DFT results

When a two-dimensional crystal of PbSiCS (R3m, No. 160) (2-layer stack) is calculated with revPBE+D3(BJ)+SOC (remark: doubtful: the differences between the cells may be largely numerical noise or rounding), the mean electron effective mass is 0.24 electron masses.
When an InSc5N6(100) slab (C2/m, No. 12) (6.8 Å thick layer) is calculated with DFT-HSE06, the computed smallest direct gap is 1.932 eV.
We ran DFT-PBE on Hg2SnCdTe4 (P4/mmm, No. 123) and found that its volume is 30.2 Å³ per atom.
When WTiO5 (Pmn2_1, No. 31) is calculated with DFT-PBE (remark: doubtful: it includes the strain energy of another functional's geometry), the formation energy is -2.49 eV per atom.
We ran HSE06@PBE on a HfCaO2F2(11-20) slab (R3m, No. 160) (3.7 Å thick layer) and found that its electron affinity is 1.37 eV.
When the (101) surface of Ta2Co (I4/mcm) (5.8 Å film) is calculated with DFT-PBE, the work function is 4.21 eV.
We ran PET-MAD-S 1.6 (machine-learned potential) on a Ga3As2Sb(100) slab (I-4m2, No. 119) (6.2 Å thick layer) and found that its surface energy is 0.66 J/m².
When an Al2Ga2GeO8(001) slab (C2/m, No. 12) (7.6 Å thick layer) is calculated with DFT-r2SCAN, the ionization potential is 6.98 eV.
We ran DFT (LDA) on AuSbTe2 (R3m, No. 160) and found that its density of states within about 0.4 eV of the Fermi level is 0.576 states/eV per atom.
We ran PBE+D3(BJ) on a neutral Mo vacancy in WMoO4 (P-6m2) (24-atom cell, from the pure elements) and found that its formation energy is 6.03 eV.
We ran DFT-PBE on an InScN2(11-20) slab (R-3m, No. 166) (9.8 Å thick layer) and found that its electron affinity is 3.52 eV.
We ran TPSS on a sulfur dopant on a carbon site in Si3C (R-3m, No. 166) (1/8 substitution) (remark: doubtful: it includes the strain energy of another functional's geometry) and found that its substitution energy is -0.47 eV.
When a CsCNS(100) slab (Pnma, No. 62) (7.9 Å thick layer) is calculated with DFT-PBE, the electron affinity is 1.29 eV.
When In6P2Sb3As (Pmm2, No. 25) is calculated with DFT-r2SCAN, the mean distance from Sb to its 4 nearest neighbours is 2.796 Å.
We ran BLYP on a Ga2InAsSb2(11-20) slab (P3m1, No. 156) (6.6 Å thick layer) and found that its ionization potential is 4.40 eV.
We ran DFT-PBE on the (11-20) surface of Cd2ZnS2Se (P3m1) (6.2 Å film) and found that its surface energy is 0.30 J/m².
We ran DFT-PBEsol on an arsenic dopant on a selenium site (site 3 of 4) in a sheet of CrTa3Se8 (1/24 substitution) (remark: doubtful) and found that its net spin moment of the cell is 4.382 μB.
We ran optB86b-vdW on the (110) surface of B2 ScCu (Pm-3m) (4.6 Å film) and found that its computed band gap is 0.00 eV. In the lab, bulk ScCu (CsCl type, Pm-3m) shows a band gap of 0 eV (a metal, no gap).
We ran LAK on a tellurium-I(0001) slab (9.9 Å thick layer) and found that its work function is 4.64 eV. As measured, Te (P3121) has a work function of 4.95 eV.
When a germanium dopant on a boron site in cristobalite-type boron orthophosphate (1/5 substitution) is calculated with vdW-DF-cx, the net spin moment of the cell is 1 μB and the largest spin moment on one atom is 0.316 μB.
When CdNiCoGe (P4mm, No. 99) is calculated with DFT-PBEsol, the computed band gap is 0.00 eV.
When beta1-ZnNi is calculated with DFT-PBE, the density of states within about 0.4 eV of the Fermi level is 0.390 states/eV per atom.
When an Au4Cr(110) slab (I4/m, No. 87) (13.9 Å thick layer) is calculated with RPBE (remark: doubtful: it includes the strain energy of another functional's geometry), the surface energy is 1.08 J/m².
When N substituting for O in Zr3O (R-3c) (1 in 8) is calculated with DFT-PBE, the lattice constant a is 5.659 Å, the lattice constant c is 15.65 Å, the mean distance from the doped site to its 6 nearest neighbours is 2.250 Å and the change in volume per atom is 0.116 %.